DFT results

Task: estimate the MACE-MPA-0+D3(BJ) (machine-learned potential) result for barium calcium titanium oxide (BaCaTi₂O₆) [Imm2, #44] (+2% isotropic strain within the (001) plane).
Answer: volume per atom 12.6 Å3/atom

Task: estimate the GGA-PBE result for In₂GeSiO₇ [Cm, #8] (-0.75% isotropic strain within the (100) plane).
Answer: frequency of the lowest Γ-point optical mode (negative values denote imaginary frequencies) 93.99 cm⁻¹

Task: estimate the r²SCAN+D4 result for HInO₂ [Pmn2₁, #31] (-1.2% isotropic strain within the (001) plane).
Answer: volume per atom 9.8 Å3/atom
In the lab, unstrained HInO2 (Pmn21) shows a volume of 9.80 Å³/atom (diffraction).

Q: What does PET-OMAD-S (machine-learned potential) give for tin tungsten sulfide (SnWS₄) [Imma, #74] (+1% isotropic strain within the (001) plane)?
A: The volume per atom is 22.4 Å3/atom.

Q: What does PET-MAD-S 1.6 (machine-learned potential) give for InGaAsSb [Cm, #8] (remark: doubtful: it includes the strain energy of another functional's geometry)?
A: The E_f is -0.26 eV atom⁻¹.

Task: estimate the PBE0@PBE result for In₂GaBP₄ [Pm, #6].
Answer: calculated energy band gap 1.62 eV

Q: What does GGA-PBEsol give for SiCO₄ [P2, #3] (+1.5% isotropic strain within the (001) plane)?
A: The lattice constant a is 5.025 Å, the lattice constant b is 4.443 Å, the lattice parameter c is 7.869 Å, the ρ is 2.952 g/cm³, the average nearest-neighbour interatomic distance is 1.444 Å and the d_min(Si–first shell) is 1.609 Å.

Task: estimate the GGA-PBEsol result for titanium aluminum carbide (Ti₃AlC₂) [P6₃/mmc, #194] (-2% isotropic strain within the (0001) plane).
Answer: volume per atom 12.1 Å3/atom

Task: estimate the SevenNet-l3i5 (machine-learned potential) result for bismuth indium gallium oxide (BiInGa₂O₆) [R3̄, #148] (ordered, space group R3̄, 0% unlike pairs).
Answer: volume per atom 13.2 Å3/atom

Task: estimate the r2SCAN meta-GGA result for KInBr2 [P-3m1].
Answer: ρ 3.572 g/cm³, average nearest-neighbour interatomic distance 3.309 Å, lattice constant a 4.572 Å, lattice parameter c 8.057 Å and ⟨d⟩ from the In site to its 6 NNs 3.344 Å

Task: estimate the rSCAN result for hafnium titanium nickel silicide (HfTi₂Ni₂Si₃) [Pm, #6].
Answer: volume per atom 14.4 Å3/atom

Q: What does GGA-PBE give for palladium selenide (PdSe₂) [Pa3̄, #205] (-1.6% uniaxial strain parallel to [110])?
A: The mean density of states in a window of roughly ±0.4 eV centred on E_F is 0.579 states/eV per atom.

Task: estimate the revPBE result for a 2D form of BiSbSTe₂ (isotropic in-plane strain of +1%).
Answer: electron affinity (EA) 4.48 eV

Q: What does PET-MAD-S 1.6+D3(BJ) (machine-learned potential) give for a sheet of Sn2SO (+1% biaxial strain in its plane)?
A: The energy relative to the unstrained structure is 0.987 meV atom⁻¹ and the average in-plane stress σ_2D (+ tensile, − compressive) is 0.372 N/m.

Q: What does r2SCAN meta-GGA give for the Ta-W compound Ta₂W₃ [Fmmm, #69] (+2% uniaxial strain parallel to [100])?
A: The calculated energy band gap is 0.00 eV.

Q: What does GGA-PBEsol give for the Mn-Zn compound MnZn [Pm3̄m, #221] (+1% isotropic strain within the (110) plane)?
A: The volume per atom is 12.9 Å3/atom.
Measurements on unstrained MnZn (Pm-3m) find a volume of 14.47 Å³/atom (diffraction).

Q: What does GW (G0W0 from PBE) give for cubic perovskite CsCaF₃ [Pm3̄m, #221]?
A: The calculated energy band gap is 10.52 eV.

Q: What does GGA-PBE give for cadmium zinc indium oxide (CdZnIn₄O₈) [F4̄3m, #216] (+1.5% uniaxial strain parallel to [001])?
A: The energy relative to the unstrained structure is 0.905 meV atom⁻¹ and the uniaxial stress (tension positive) is 1.484 GPa.

Task: estimate the GGA-PBE result for Ta3Hf2CrSb2 [Pm].
Answer: ⟨d⟩ from the Cr site to its 14 NNs 3.102 Å

Q: What does GGA-PBEsol give for W [P63/mmc]?
A: The ρ is 19.01 g/cm³, the average nearest-neighbour interatomic distance is 2.753 Å, the lattice constant a is 2.753 Å, the lattice parameter c is 4.893 Å and the ⟨d⟩ from the W site to its 12 NNs is 2.836 Å.
Measurements on W (cubic, Im-3m) find a density of 19.35 g/cm³ (293 K).

Task: estimate the GGA-PBE result for the Li-Ni-Sn compound LiNiSn₂ [P3̄m1, #164] (remark: without LO-TO splitting).
Answer: highest-frequency Γ mode without LO–TO splitting 340 cm⁻¹

Task: estimate the GGA-PBE result for the Zr-Ag compound ZrAg₂ [I4/mmm, #139].
Answer: E_f -0.06 eV atom⁻¹

Q: What does r2SCAN meta-GGA give for barium zirconium titanium oxide (Ba₃ZrTi₂O₉) [Amm2, #38] (-1% isotropic strain within the (001) plane)?
A: The d_max from Ti to its first coordination shell is 2.078 Å and the (001) out-of-plane strain is 0.572 %.

Task: estimate the GGA-PBE result for ScBi2AlO6 [Imm2].
Answer: ρ 7.407 g/cm³, average nearest-neighbour interatomic distance 2.055 Å, lattice constant a 3.255 Å, lattice constant b 11.60 Å, lattice parameter c 6.958 Å and ⟨d⟩ from the Bi site to its 4 NNs 2.312 Å